Computed values

r²SCAN+rVV10 gives the (100) surface plane of Ge1 Ru2 Ta1 [I4/mmm, no. 139] a surface energy of 1.6 J/m2.

r2SCAN gives KBi2CuS4 [Cmc21] a density of 5.41 g/cm³, an energy above competing phases of 1 meV/atom and a cohesive energy of 3.29 eV/atom.

RPBE predicts that the (111) surface of SrNi2Ga2 [Fddd] has an adsorption energy of H by RPBE of -0.17 eV.

the study of a defect (r²SCAN, against HSE06's band edges) gives a Mg_i center in alpha-Y2Si2O7 a defect's formation energy in mid-gap, under the growth that favours it of 0.14 eV and an interstitial's formation energy in mid-gap, from its element of -1.40 eV.

r2SCAN gives the (31-1) surface plane of Ga4 Mn3 [C2/m, no. 12] a surface energy of 1.1 J/m2.

r2SCAN gives the (10-10) surface plane of C2 Ga1 V3 [P6_3/mmc, no. 194] (remark: on (10−10), N next to V, H to Ga and V) an energy of NH3's fragments side by side in r2SCAN of -0.71 eV.

G₀W₀@r²SCAN, before the exciton predicts that Ba3SrTa2O9 [P-3m1] has a theoretical band gap by G0W0, before the exciton of 5.56 eV.

r2SCAN gives BaAl(BO3)F2 [P63/m] a formation energy of -3.5 eV/atom.

r2SCAN gives Ge1 Rh5 V2 [P4/mmm, no. 123] a shear modulus of 99 GPa and a Young's modulus of 262 GPa.

r2SCAN gives Ca2SiN2 [P42/mbc] a formation energy of -1.2 eV/atom.

r²SCAN+rVV10 predicts that Sc4TiCo5 [P4/mmm] has a volume of 15 Å³/atom.

r2SCAN gives Sc5Te8 [C2/m] a volume of 31 Å³/atom.

r2SCAN gives the (10-12) surface plane of Ge2 La1 Mg1 Ni2 [P-3m1, no. 164] an adsorption energy of whole NH3 in r2SCAN of -0.93 eV.

HSEsol predicts that Bi2 Ca2 Mg1 [Cmc2_1, no. 36] has a theoretical least direct gap of 1.02 eV, a density of 5.67 g/cm³ and an energy above competing phases of -23 meV/atom.

r2SCAN predicts that B35 CoSn has a largest atomic moment of 1.11 μB, a magnetisation of 0.00 T, a size of the spin polarisation at Fermi level of 0.00 % and a lead of parallel spins over the best other order of -27 meV per magnetic atom.

r2SCAN gives a V_Pr (q = 0) center in H2 Pr1 Ru1 Sn1 [P6_3/mmc, no. 194] (Pr-rich) a formation energy of 4.0 eV.

r2SCAN gives Ag1 Al3 As2 Te2 [P-4m2, no. 115] a magnetic moment of 0.0 μB/atom.

r2SCAN gives a Mn_i center in Ge1 N1 Zr2 [P6_3/mmc, no. 194] a volume that one added Mn atom takes up of 11.9 Å³ and a change of the cell's net moment with one Mn atom added of 1.54 μB.

r²SCAN+rVV10 gives the (01-18) surface plane of Hg1 In1 P1 Se1 [R3m, no. 160] a surface energy of 0.6 J/m2.

HSE06, of the electrons alone, at long wavelengths predicts that orthorhombic La2Ti2O7 [Cmc2_1, no. 36] has a birefringence of 0.070 and a refractive index of 2.166.

r²SCAN+rVV10 predicts that Cs2 Se5 Sn2 [C2/c, no. 15] has a shear modulus of 12 GPa and a Young's modulus of 31 GPa.

r2SCAN predicts that the (210) surface plane of o-MoRuP has an adsorption energy of H2O by r2SCAN of -0.91 eV, an adsorption energy of NH3 by r2SCAN of -1.31 eV and an adsorption energy of H2O less that of NH3 by r2SCAN of 0.406 eV.

Experiment gives B2 V3 (P4/mbm) a volume of 10.02 Å³/atom (diffraction). r2SCAN predicts that B2 V3 [P4/mbm, no. 127] (NM calculation) has a volume of 10 Å³/atom.

r2SCAN gives Ir7 N16 Ti1 [P1, no. 1] a magnetic moment of 0.0 μB/atom.

r²SCAN+rVV10 predicts that the (100) surface of Zr3Zn3O [Fd-3m] has a surface energy of 2.0 J/m2.

r2SCAN predicts that Al8 Mg8 N7 O8 Sb1 [P1, no. 1] has a volume of 12 Å³/atom.

r2SCAN predicts that the (010) surface of NiB [Cmcm] (remark: on (010), S next to Ni, H to B and Ni) has an energy of H2S's fragments side by side in r2SCAN of -0.56 eV.

Experimentally, InN (P63mc) has a volume of 15.39 Å³/atom (diffraction). r²SCANh gives InN [F-43m] a volume of 15 Å³/atom.

r2SCAN gives the (10-14) surface plane of C2 Hf1 Nb1 [R-3m, no. 166] an adsorption energy of H by r2SCAN of -0.04 eV, an adsorption energy of N by r2SCAN of 0.10 eV and an adsorption energy of H less that of N by r2SCAN of -0.14 eV.

r²SCAN+rVV10 gives Y2O2(O2) [C2/m] a density of 5.26 g/cm³, an energy above competing phases of -16 meV/atom and a cohesive energy of 6.64 eV/atom.

r2SCAN gives the (112) surface plane of Al1 Ni3 Pt4 [I4/mmm, no. 139] a surface energy of 2.0 J/m2.

r²SCAN+rVV10 predicts that Ge3 Se2 Te1 [P-3m1, no. 164] has a mean surface energy of the equilibrium shape of 0.252 J/m², a share of the equilibrium shape on its main form of face of 54 %, a flatness of the equilibrium shape of 2.4, an elongation of the equilibrium shape of 1, a sphericity of the equilibrium shape of 0.79 and a formation energy of a 5 nm particle of -0.103 eV per atom.